Calculated properties

crystal & symmetry & system & theory & remark & result & expt. \\
\hline
GaSe & - & sheet & HSE06@PBE & - & electron affinity (EA) 3.5 eV & - \\
GeSi3 & P3m1 & (11-20) surface, 7.8 Å film, hydrogen-capped & PBE0@PBE & - & VBM depth below vacuum 5.5 eV & - \\
Mg1 O5 Zn4 & Imm2, orthorhombic & - & r2SCAN & - & calculated electronic band gap 1.6 eV & Mg0.2Zn0.8O (wurtzite, P63mc): band gap 3.58 eV (film, 300 K, UV-Vis transmittance and reflectance) \\
Zr2AlC MAX phase & P63/mmc, hexagonal & chlorine replacing carbon (ClC), 1 in every 8 substituted & PBEsol & doubtful & substitution energy 0.6 eV & - \\
hexagonal CdS & - & (11-20) surface, 6.2 Å slab & PBEsol+D3 & - & VBM depth below vacuum 6.0 eV & CdS (P63mc): ionisation energy 7.26 eV (photoemission) \\
β-K2CO3 & C2/c & neutral C vacancy, 36-atom cell, from the pure elements & r2SCAN & doubtful & E_f 7.1 eV & - \\
Ga1 Ge1 Pt12 Sn2 & I4/mmm, tetragonal & - & PBEsol & doubtful: it includes the strain energy of another functional's geometry & alloy formation enthalpy from the P4/mmm parent compounds Pt6GaSn and Pt6GeSn -6.157 meV/atom & - \\
Ba2 O6 Sn1 Ta1 & Fm-3m, cubic & - & r2SCAN & - & calculated electronic band gap 0.0 eV & - \\
Ge1 Si2 & P-3m1, trigonal & (11-20) surface, H-passivated thin film, t = 7.8 Å & SCAN & - & electron affinity (EA) 3.4 eV & - \\
S & P3221, trigonal & - & PBE+D3(BJ) & - & calculated electronic band gap 1.8 eV & S (Fddd): band gap 2.65 eV (direct) \\
Ge2 Hf1 O8 Zr1 & C2, monoclinic & neutral hafnium-on-germanium antisite defect (HfGe) (site 2 of 2), 24-atom supercell, referenced to the pure elements & MACE-MPA-0+D3(BJ) (machine-learned potential) & - & E_f -4.9 eV & - \\
Ga8 S3 Se5 & - & 2D sheet & PBEsol+D3(BJ) & - & CBM effective mass 0.19 m₀ & - \\
Ag1 Li2 Sb1 & Cmcm, orthorhombic & (100) surface, 4.0 Å slab & HSE06@PBE & doubtful: the step to a band edge, which was taken from another method's bands, may not hold here & electron affinity (EA) 2.7 eV & - \\
S1 Se1 Sn1 & Imma, orthorhombic & (110) surface, 5.3 Å slab & revPBE+D3(BJ) & - & calculated minimum direct band gap 1.208 eV & - \\
H4 Li4 Rh1 & I4/m, tetragonal & - & PBE & - & density of electronic states g(E) within roughly 0.4 eV on either side of the Fermi level 0.141 states/eV per atom & - \\
1T-NiTe2 & - & (10-10) surface, 10.0 Å slab & PBEsol & - & surface energy σ 0.7 J/m^2 & - \\
B1 Ti1 & Pnma, orthorhombic & scandium replacing titanium (ScTi), 1 in every 16 substituted & r2SCAN & - & density of electronic states g(E) within roughly 0.4 eV on either side of the Fermi level 0.502 states/eV per atom & - \\
corundum-type In2O3 & R-3c & (0001) surface, 14.6 Å film & HSE06@PBE & - & VBM depth below vacuum 7.6 eV & In2O3 (Ia-3): ionisation energy 8.15 eV \\
La1 O2 Rb1 & R-3m, rhombohedral & neutral missing rubidium atom (VRb), supercell of 28 atoms & PBE & - & total magnetic moment per cell 0.999 μB; highest spin moment of any atom 0.076 μB & - \\
Hf1 S5 Se1 Zr2 & P3m1, trigonal & - & PBE+D3(BJ) & - & calculated widest band gap in the vicinity of the Fermi level 0.361 eV; calculated energy separation between the highest filled and lowest empty states 0.361 eV & - \\
Ag1 Al2 Co1 & P4/mmm, tetragonal & (110) surface, 4.0 Å slab & PBEsol & doubtful & DOS spin polarization near EF -11.05 % & - \\
Mg1 O1 & I4/mmm, tetragonal & at a (001) biaxial strain of -1.2% & HSE06@PBE & - & calculated widest band gap in the vicinity of the Fermi level 6.371 eV; calculated energy separation between the highest filled and lowest empty states 6.371 eV & unstrained Mg1 O1 (rock-salt, Fm-3m): band gap 8.0 eV (approximate value) \\
Ge2Si5 & R3m & neutral Si vacancy (site 1 of 10), 42-atom cell, Ge-rich & PBEsol & doubtful & E_f 2.6 eV & - \\
Al1 Ga1 In2 O6 & P-6m2, hexagonal & neutral missing indium atom (VIn), supercell of 30 atoms & PBEsol & - & average outward movement of the atoms coordinating the defect site 0.250 angstrom; max. displacement of host atoms 0.269 angstrom & - \\
Cu1 In1 O2 & R3m, rhombohedral & (11-20) surface, 5.2 Å slab & vdW-DF-cx & - & density of electronic states g(E) within roughly 0.2 eV on either side of the Fermi level 0.781 states/eV per atom & - \\
Ag1 Mg1 Y1 & P-62m, hexagonal & - & SevenNet-l3i5 (machine-learned potential) & doubtful: it relaxed to a cell whose proportions differ from the given one's by over 8% & V/N 24 Å3/atom & volume 23.37 Å³/atom (diffraction) \\
Li2MnF6 & P42/mnm & neutral Li vacancy, 36-atom cell & PBEsol+U & - & calculated widest band gap in the vicinity of the Fermi level 2.825 eV; calculated energy separation between the highest filled and lowest empty states 0.000 eV & - \\
O1 Zn1 & - & (110)-oriented film, thickness ~9 Å, Ni replacing the outermost Zn atoms & LDA & - & net magnetization 0.3 μB/atom & - \\
karrooite (MgTi2O5) & Cmcm, orthorhombic & (001) surface, 10.0 Å slab & PBE & - & VBM depth below vacuum 6.2 eV & - \\
C1 Fe3 Hg1 & Pm-3m, cubic & - & PBE & - & DOS spin polarization near EF -47.84 %; highest spin moment of any atom 2.203 μB & - \\
Al1 Ga1 N2 & P3m1, trigonal & zinc replacing gallium (ZnGa), 1 in every 9 substituted & PBEsol & doubtful: the moment doesn't fit the electron count, so bands are partly filled on this k-mesh & total magnetic moment per cell 0.832 μB; highest spin moment of any atom 0.106 μB & - \\
LuLaTe6 & Amm2 & sheet, 2 layers & PBE+D3(BJ) & doubtful & work function Φ 4.9 eV & - \\